We ran DFT-HSE06 on WFe3Si2 [P4/mmm] (+1.5% uniaxial strain along [100]) and found that its theoretical band-gap energy is 0.00 eV. We ran DFT-HSE06 on orthorhombic Mo-Ru-Ni compound MoRuNi2 [Pmm2, no. 25] and found that its theoretical band-gap energy is 0.00 eV. When tetragonal strontium palladium copper germanide SrPdCuGe2 [I-4m2, no. 119] (pressurized to 4 GPa) is calculated with DFT-PBEsol, the theoretical band-gap energy is 0.00 eV. When cubic cesium lithium scandium chloride Cs2LiScCl6 [Fm-3m, no. 225] is calculated with evGW@r²SCAN, the theoretical band-gap energy is 8.67 eV. When tetragonal strontium ruthenium iron boride SrRuFeB2 [I-4m2, no. 119] is calculated with DFT (LDA), the theoretical band-gap energy is 0.00 eV. When In3AlAs4 [P3m1] is calculated with DFT-PBEsol (remark: doubtful: the gap is so narrow that the bands may be crossed or inverted), the theoretical band-gap energy is 0.05 eV. When BaCoF6 [R-3m] is calculated with DFT-HSE06, the theoretical band-gap energy is 2.81 eV. We ran DFT-HSE06 on orthorhombic Na2CdPbS2Se2 [Fmm2, no. 42] and found that its theoretical band-gap energy is 1.24 eV. We ran mBEEF on NbVRu [Cm] and found that its theoretical band-gap energy is 0.00 eV. We ran DFT-HSE06 on monoclinic ordered HfS1.5Se0.5 [Pm, no. 6] and found that its theoretical band-gap energy is 1.57 eV. When tetragonal ordered CuIn0.5Ga0.5Te2 [I-42m, no. 121] is calculated with DFT-HSE06, the theoretical band-gap energy is 0.82 eV. In the lab, CuIn0.5Ga0.5Te2 (alloy, I-42d) shows a band gap of 1.27 eV (film, optical absorption). We ran r²SCAN+D3(BJ) on tetragonal Rh-Sn compound RhSn2 [I4/mcm, no. 140] (-1% (001) biaxial strain) and found that its theoretical band-gap energy is 0.00 eV. When unstrained RhSn2 (C16, I4/mcm) is measured, the band gap is 0 eV (a metal, no gap). We ran DFT-HSE06 on Na2In2OSe3 [C2] and found that its theoretical band-gap energy is 2.21 eV. We ran DFT-r2SCAN on hexagonal tantalum vanadium boride TaVB4 [P6/mmm, no. 191] (superlattice with 1/1 periodicity) and found that its theoretical band-gap energy is 0.00 eV. We ran DFT-PBEsol on monoclinic Ta-Nb-Ru-Pt compound Ta2NbRu6Pt3 [C2/m, no. 12] (pressurized to 4 GPa) and found that its theoretical band-gap energy is 0.00 eV. We ran LAK on orthorhombic Si2Se [Cmcm, no. 63] (pressurized to 2 GPa) and found that its theoretical band-gap energy is 0.30 eV.